According to r2SCAN meta-GGA, Cl_F in Sc2H3F3 [R32] (on 1 of 12 sublattice sites) has a calculated largest gap near E_F of 3.750 eV and a calculated HOMO-LUMO gap of 3.750 eV.

At the HSE06@PBE level, KSr2AsI2(11-20) surface [P-6m2] (slab thickness = 6.7 Å) shows a calculated E_g^dir of 0.871 eV.

At the DFT-LDA level, Ti3AgS3(0001) surface [P6_3/mmc] (slab thickness = 6.7 Å) shows a mean nearest-neighbor separation of 2.344 Å, a slab thickness between the outermost nuclei of 6.343 Å and a minimum atomic pair distance r_min of 2.236 Å.

According to r2SCAN0, Ga5N2As3 [Cm] has a calculated HOMO-LUMO gap of 0.000 eV.

At the DFT-LDA level, As substituting for C (site 2 of 5) in 15R-SiC [R3m] (1 in 20) (remark: doubtful: it includes the strain energy of another functional's geometry) shows a substitution energy of 3.86 eV.

At the PET-OMAD-S+D3(BJ) (machine-learned potential) level, WMoSTeSe2 [Pm] shows an arithmetic mean of the Voigt and Reuss shear moduli of 44.52 GPa, a Hill Young's modulus E_H of 109.8 GPa, a Γ-point frequency of the computational cell's topmost phonon branch of 415.7 cm-1, an enthalpy of mixing ΔH_mix from the Pmn21 end members WMoSSe3 and WMoSTe3 of 1.246 meV per atom and a Poisson's ratio (Hill) of 0.233.

At the B3LYP level, Zn_Li in dilithium selenide [Immm] (+0.5% equibiaxial strain parallel to (110), Zn doping level 12.5%) (remark: doubtful) shows a calculated largest gap near E_F of 2.526 eV, a total spin magnetic moment of the cell of 0.000 μB and a maximum local spin moment of 0.000 μB.

According to r2SCAN meta-GGA, TiNbSi4 [F222] has a density of electronic states g(E) within roughly 0.4 eV on either side of the Fermi level of 0.266 states/eV per atom.

At the r2SCAN meta-GGA level, CuPt-ordered InAs0.5Sb0.5(11-20) surface [R3m] (slab thickness = 8.9 Å) shows an electron affinity (EA) of 3.90 eV.

According to vdW-DF-C09, V_Al^0 (site 2 of 2) in ordered Sc0.25In0.25Al0.5N [P3m1] (supercell size: 32 atoms) has a total spin magnetic moment of the cell of 3 μB and a maximum local spin moment of 0.706 μB.

According to DFT-LDA, the (010) surface of NbW2SiGe5 [Cm] (9.3 Å film) (remark: doubtful: it includes the strain energy of another functional's geometry) has a surface energy per unit area of 2.11 J/m².

At the HSE06 hybrid DFT level, a two-dimensional (2D) nanosheet of BiSbTeSe2 (remark: doubtful) shows an electron affinity (EA) of 4.69 eV.

According to DFT (PBEsol), ordered Hf0.5Ti0.5Si [P2_1/m] (with -0.8% equibiaxial strain parallel to (001) in the ordered crystal's frame) has a lattice constant a of 5.057 Å, a cell parameter along the b axis of 3.655 Å and a length of lattice vector c of 6.721 Å.

At the DFT-LDA level, Pd_Ir (site 2 of 5) in Ir5Co3Al8 [Amm2] (with 20% palladium) shows a lattice constant a of 2.916 Å, a cell parameter along the b axis of 5.805 Å, a length of lattice vector c of 23.60 Å, an average distance from the impurity site to the 8 nearest atoms of 2.579 Å and a change in average atomic volume of 0.544 %.

At the r2SCAN+D3(BJ) level, antiperovskite Ca3AuN shows a density of electronic states g(E) within roughly 0.4 eV on either side of the Fermi level of 0.491 states/eV per atom.

At the DFT (PBEsol) level, Sn_Cu^0 in MgCu4Sn [F-43m] (supercell size: 24 atoms) shows a mean outward displacement of first-shell atoms from the defect site of 0.069 Å and a maximum atomic displacement in the host lattice of 0.156 Å.

According to MACE-MPA-0 (machine-learned potential), ordered Ta0.5Nb0.5N [Imm2] has a bulk modulus B of 407 GPa.

At the PBE+D3 level, a two-dimensional (2D) nanosheet of SnSSe [P3m1] (thickness of 2 layers) shows an ionization potential (IP) of 6.53 eV.

At the DFT-LDA level, α-Si3N4 [P31c] shows a calculated largest gap near E_F of 4.520 eV and a calculated HOMO-LUMO gap of 4.520 eV. Experimentally, it has an optical gap of 5.6 eV (powder, diffuse reflectance edge).

According to DFT (PBEsol), Nb4Co4Sn3Pb [P-43m] (remark: doubtful) has an average electron effective mass of 1.38 mₑ.

At the DFT (PBEsol) level, P_In^0 (next to 6 P) in ordered InP0.75As0.25 [R-3m] (supercell size: 32 atoms) shows a density of electronic states g(E) within roughly 0.4 eV on either side of the Fermi level of 0.406 states/eV per atom.

At the PET-OMat-S (machine-learned potential) level, the (11-20) surface of GaN [R-3m] (6.3 Å film) shows a surface energy per unit area of 1.40 J/m².

At the HSEsol level, a sheet of WSTe [R3m] (1 layer) shows a calculated energy gap of 1.85 eV.

At the DFT (PBEsol) level, the (11-20) surface of Sn2GeSeTe2 [P3m1] (8.5 Å film) shows an electron affinity (EA) of 4.08 eV.

According to DFT-LDA, RbFeCl3(10-10) surface [P6_3/mmc] (slab thickness = 12.2 Å) has a magnetic moment per atom of 0.80 μ_B/atom.

According to DFT (PBEsol), ordered In0.75Ga0.25As0.5Sb0.5 [Pmm2] has a bulk modulus B of 50 GPa.

At the DFT (PBEsol) level, VMoN2(10-10) surface [P-3m1] (slab thickness = 9.6 Å) shows a vacuum work function of 4.43 eV.

According to DFT (PBEsol), Fe2Ni(110) surface [Cmme] (slab thickness = 4.6 Å) (remark: doubtful: the cells may differ in a second way, such as a distortion that only some of them made, so their differences needn't come from the stated change) has a slab thickness between the outermost nuclei of 3.460 Å.

According to PET-OMat-S (machine-learned potential), W3Ru3AlSi2 [P-62m] has a bulk modulus B of 236 GPa.

At the PBE+D3(BJ) level, a two-dimensional (2D) nanosheet of MoReS4 [Pmma] (thickness of 3 layers) shows a vacuum work function of 4.39 eV.

At the rev-vdW-DF2 level, ordered TiSnS2.5Se1.5 [Pm] shows an E_form of -0.83 eV atom⁻¹.

According to SevenNet-l3i5 (machine-learned potential), V_Si^0 (site 2 of 4) in Si4CGe3 [R3m] (pure-element reservoirs, 32-atom supercell) has a ΔE_f of 1.60 eV.